Formula  Symmetry  System  Method  Remark  Highest phonon wavenumber at q = 0 (without LO–TO splitting) [1/cm]  expt.
ordered Mg2Ge0.5Si0.5O4  P3m1, No. 156  -  PET-OMat-S (machine-learned potential)  without LO-TO splitting  912  -
GaS  -  sheet  PET-MAD-S 1.6 (machine-learned potential)  without LO-TO splitting  367  -
Hf2Zr3N5  I4/mmm  -  PET-OMat-S (machine-learned potential)  without LO-TO splitting  503  -
CaAuNiP2  I-4m2, No. 119  -  MACE-MPA-0 (machine-learned potential)  without LO-TO splitting  350  -
WSeTe  -  sheet, biaxial in-plane strain ε = +2%  PBE  without LO-TO splitting  267  -
PbF4  I4/mmm, No. 139  under an applied pressure of 8 GPa  PBE+D3(BJ)  without LO-TO splitting  607  -
AgCuSc2S4  I-4  -  PBEsol  without LO-TO splitting  361  -
L12 Pt3Sn  Pm-3m, No. 221  -  PBEsol  without LO-TO splitting  176  -
vacancy-ordered double perovskite Cs2PdBr6  -  -  r2SCAN  without LO-TO splitting  249  highest zone-centre phonon 255 cm⁻¹ (powder, far-infrared ATR peak)
Cd3SSeTe  P3m1, No. 156  -  PET-MAD-S 1.6 (machine-learned potential)  without LO-TO splitting  264  -
PdNiIn2Sn4  P-3m1, No. 164  -  SevenNet-l3i5 (machine-learned potential)  without LO-TO splitting  177  -
ordered Ge0.75Si0.25  C2/m, No. 12  (100) in-plane biaxial strain of -0.8%  Tersoff (force field)  without LO-TO splitting  496  -